DFT results

| Crystal | Space group | System | measured | Theory | Remark | Result |
|---|---|---|---|---|---|---|
| tungsten oxytribromide (WOBr3) | C2/m, No. 12 | -2% uniaxial strain along [100] | - | rVV10 | - | density of electronic states g(E) within roughly 0.2 eV on either side of the Fermi level 0.966 states/eV per atom |
| bromargyrite (silver bromide) | - | - | longitudinal speed of sound = 2.9 km/s, Debye temperature = 140 K (calorimetric) | r2SCAN | - | longitudinal sound velocity vl (polycrystalline) 3.037 km s⁻¹; speed of sound (shear waves, polycrystal) 1.254 km s⁻¹; Debye temperature ΘD from the average sound velocity 146.1 K |
| Pt4Ag | C2/m, No. 12 | - | - | HSE06 | - | calculated energy gap 0.0 eV |
| MgAg2SiS4 | P-42m, No. 111 | - | - | r2SCAN | - | CBM effective mass 0.37 m_e |
| Be3CdS2Se2 | R3m, No. 160 | - | - | LAK | doubtful: it includes the strain energy of another functional's geometry | ΔEf -0.9 eV per atom |
| SnGeC | F222, No. 22 | - | - | PBEsol | doubtful: the cell and its end members may not have kept one structure | excess enthalpy over a mechanical mixture of I-4m2 Ge2C and I-4m2 Sn2C 75.58 meV atom⁻¹ |
| Rb2CaMgAs2 | P-4m2, No. 115 | - | - | PET-OMat-S (machine-learned potential) | - | lowest zone-centre optic mode frequency (negative when imaginary) 58.65 cm⁻¹ |
| Zn3Al | P-6m2, No. 187 | - | - | r2SCAN | - | ρλ product along [001] 5.537 10⁻¹⁶ Ω m² |
| K2PdO3 | C2/m, No. 12 | - | - | SevenNet-0 (machine-learned potential) | - | ΔEf -0.9 eV per atom |
| Cd2HgZn2Se5 | R3m | - | - | r2SCAN | - | directionally averaged hole effective mass (harmonic mean) 0.231 m_e |
| LiCo2Ge | I4/mmm, No. 139 | - | LiCo2Ge (Fm-3m): volume = 11.41 Å³/atom (diffraction) | HISS | - | mean atomic volume 10 Å3/atom |
| InGa3P2As2 | R3m, No. 160 | - | - | r2SCAN | - | mean atomic volume 23 Å3/atom |
| ordered Bi2Se0.5Te2.5 | R-3m, No. 166 | - | - | r²SCAN+rVV10 | - | calculated energy gap 0.5 eV |
| RbMg4P3 | P4/mmm, No. 123 | - | - | r²SCAN+D4 | - | directionally averaged hole effective mass (harmonic mean) 0.878 m_e |
| Eu4SSe2Te | Cmmm | - | - | PBEsol | without LO-TO splitting | ω_max(Γ) 216 cm⁻¹ |
| KSrSb | F-43m, No. 216 | - | - | LDA | - | mean atomic volume 40 Å3/atom |
| In2STe2 | Imm2, No. 44 | - | - | r2SCAN | doubtful: two programs disagree under PBEsol | mass density 5.046 g/cc; cell parameter along the c axis 6.052 Å |
| KLaZr2O6 | Imm2, No. 44 | - | - | RS-DDH | - | calculated minimum vertical band gap 5.772 eV |
| V4C3 | Cmmm, No. 65 | - | - | PBEsol | - | room-temperature resistivity 25 μΩ·cm |
| Y2Pt3PdZn2 | P3m1, No. 156 | - | - | rev-vdW-DF2 | doubtful: it includes the strain energy of another functional's geometry | ΔEf -0.9 eV per atom |
| SnHfSi2O8 | P2/m, No. 10 | - | - | PET-OMAD-S (machine-learned potential) | without LO-TO splitting | ω_max(Γ) 894 cm⁻¹ |
| ordered Hf0.5Zr0.5O2 | Pmmn, No. 59 | 2 + 2 superlattice | - | HSE06+BSE | - | refractive index at 589 nm including excitonic effects 2.302 |
| ordered In0.25Al0.75As | P-43m, No. 215 | +1.6% uniaxial strain along [001], other dimensions held | - | r2SCAN | - | calculated minimum vertical band gap 1.762 eV |
| In4PAsSb2 | Amm2, No. 38 | - | - | PBEsol | without LO-TO splitting | ω_max(Γ) 279 cm⁻¹ |